First-principles data

CdGeCl6, freestanding sheet, same cell size and shape as CdSiCl6 by SCAN => ionization energy 8.12 eV
orthorhombic NbW2MoS8 (space group Pmm2), under biaxial strain of +2% in the (010) plane by PBE+D3(BJ) => volume 18.3 Å³/atom
orthorhombic Ba3ZrHf2O9 (space group Cmmm) by PBE => volume 14.9 Å³/atom
trigonal gadolinium oxide (Gd2O3) (space group P-3m1), same cell size and shape as La2O3 by WC => net moment 2.80 μB/atom
rhombohedral In4Al3P3As4 (space group R3m), under biaxial strain of -1% in the (0001) plane by PBEsol => lattice constant a 4.076 Å, lattice constant c 71.03 Å, density 4.547 g/cm³, mean distance to the nearest neighbour 2.460 Å, shortest distance from As to its first shell of neighbours 2.479 Å, longest distance from As to its first shell of neighbours 2.631 Å
hexagonal MgZn2O3 (space group P63mc) by PBEsol => density 4.738 g/cm³, mean distance to the nearest neighbour 1.973 Å, lattice constant a 3.256 Å, lattice constant c 15.50 Å
ordered Sb2S1.5Se1.5, freestanding sheet by TPSS (remark: doubtful) => electron affinity 4.50 eV
wurtzite ZnO (space group P63mc), +1.5% biaxial strain in the (0001) plane by revTPSS => calculated smallest direct gap 0.715 eV; vs observed: unstrained ZnO (hexagonal, P63mc): band gap = 3.3 eV
B20 CoGe (space group P213) by PET-OMAD-S (machine-learned potential) => bulk modulus 174 GPa
GeSi2O6 (space group C222), +2% uniaxial strain along [100] by optB88-vdW => volume 14.8 Å³/atom
monoclinic Na3Fe3TiO8 (space group P2/m) by PBE+U => energy of formation -2.15 eV/atom
monoclinic W3TaSi8 (space group P2/m) by PET-OMAD-S (machine-learned potential) => volume 13.6 Å³/atom
Sn3S4Se2, freestanding sheet, +1% in-plane biaxial strain by PBEsol => mean distance to the nearest neighbour 2.610 Å, height between the outermost atoms 3.082 Å, shortest distance from Se to its first shell of neighbours 2.690 Å, longest distance from Se to its first shell of neighbours 2.706 Å
orthorhombic cesium lead bromide, -1% uniaxial strain parallel to [100] by PBE => hole mass (harmonic mean over directions) 1.568 m_e; vs observed: unstrained CsPbBr3 (Pnma): hole mass = 0.26 m_e (angle-resolved photoelectron spectroscopy)
trigonal WTiS3Se (space group P3m1) by PBE+D3(BJ) => volume 18.5 Å³/atom
orthorhombic VCuO4 (space group Imma), +3% uniaxial strain parallel to [001] by r2SCAN => volume 11.1 Å³/atom
monoclinic Mg4SnSiO8 (space group P2/m) by PBE => volume 10.3 Å³/atom
orthorhombic HfZrTi2O8 (space group C222), +1% uniaxial strain parallel to [010] by PBEsol => lattice constant a 5.474 Å, lattice constant b 10.19 Å, lattice constant c 5.474 Å, density 5.369 g/cm³, mean distance to the nearest neighbour 1.981 Å, shortest distance from O to its first shell of neighbours 1.973 Å
rhombohedral ordered Si0.5Ge0.5 (space group R-3m) by GFN1-xTB (tight binding) (remark: doubtful: the gap is so narrow that the bands may be crossed or inverted) => calculated smallest direct gap 0.115 eV
hexagonal Mn6RuPd (space group P-6m2), under biaxial strain of -0.75% in the (0001) plane by WC => density of states within about 0.2 eV of the Fermi level 1.079 states/eV per atom
Cu3Au-type PdAu3 by PBE => density 16.60 g/cm³, mean distance to the nearest neighbour 2.911 Å, lattice constant a 4.117 Å, mean distance from the Au site to its 12 nearest neighbours 2.911 Å
CdI2-type nickel dioxide, under biaxial strain of -1.5% in the (0001) plane by HSE06 => calculated band gap 2.53 eV
cubic titanium (Ti) (space group Fm-3m) by LDA => volume 16.0 Å³/atom; vs observed: Ti (P63/mmc): volume = 17.64 Å³/atom (diffraction)
tetragonal Pb2TiHfO6 (space group I4mm) by PBE => energy of formation -2.45 eV/atom